crystal; space group; case; experiment; functional; remark; average volume per atom [Å3/atom]
AuCu8Pd5; Amm2, no. 38; at 10 GPa; -; r2SCAN meta-GGA; -; 13
TaSn; I4/mmm; -; -; r2SCAN meta-GGA; -; 22
AgSbSn; P3m1, no. 156; -; -; vdW-DF-C09; doubtful: it relaxed to a cell whose proportions differ from the given one's by over 8%; 25
Ag2Ba2InS2Se4Y; C2/m, no. 12; -; -; GGA-PBEsol; -; 25
CuAlS2; Pmn21; -; CuAlS2 (I-42d): volume 18.57 Å³/atom (diffraction); GGA-PBEsol; -; 18
Br4ORbV; C2, no. 5; -; -; r2SCAN+D3(BJ); doubtful: two programs disagree under rev-vdW-DF2; 28
MgPt4ZnZr2; R3m, no. 160; R3m-type order, 25% pairs of dissimilar atoms; -; GGA-PBEsol; -; 17
FeGaIrMn; F-43m, no. 216; -; -; r2SCAN meta-GGA; -; 14
CoMgMnPt; P-42m, no. 111; -; -; HSE06 hybrid DFT; -; 15
AlBAs2; R3m; -; -; BEEF-vdW; -; 19
N4Ti7Zr; Amm2, no. 38; -; -; GFN1-xTB (tight binding); -; 12
Bi2OS2; P2_1/c, no. 14; -; -; r2SCAN meta-GGA; -; 22
CdCu3Ti8; C2/m, no. 12; +1.2% uniaxial strain parallel to [001]; -; GGA-PBEsol; -; 16
GaNNb3; Cmcm, no. 63; -; -; GGA-PBEsol; -; 14
Al4Pt2TiW; Pmm2, no. 25; under biaxial strain of -2% in the (001) plane; -; EAM (force field); doubtful: it relaxed to a cell whose proportions differ from the given one's by over 8%; 16
CSe2; Cmce, no. 64; at 4.5 GPa; -; rVV10; -; 22
In3Ni5; Cmmm, no. 65; under biaxial strain of -0.8% in the (010) plane; -; GGA-PBEsol; -; 14
La3Pb4; Immm; -; -; MACE-MPA-0 (machine-learned potential); -; 34
ClPTa; Cm, no. 8; under biaxial strain of +1% in the (001) plane; -; vdW-DF-C09; -; 19
Br2Fe2O4Sr3; I4/mmm, no. 139; -; -; r2SCAN meta-GGA; -; 18
Cu2HfS4Zn; Pmn2_1, no. 31; -; -; r2SCAN meta-GGA; -; 20
1T-Li2NiO2; -; parallel spins; Li2NiO2 (Immm): volume 9.39 Å³/atom (diffraction); DFT-LDA; -; 8
K2O9Ti4; C2/m, no. 12; +2.4% uniaxial strain parallel to [010]; -; SevenNet-l3i5 (machine-learned potential); -; 14
Al2MgO6Sn; P-3m1, no. 164; at 6 GPa; -; rev-vdW-DF2; -; 11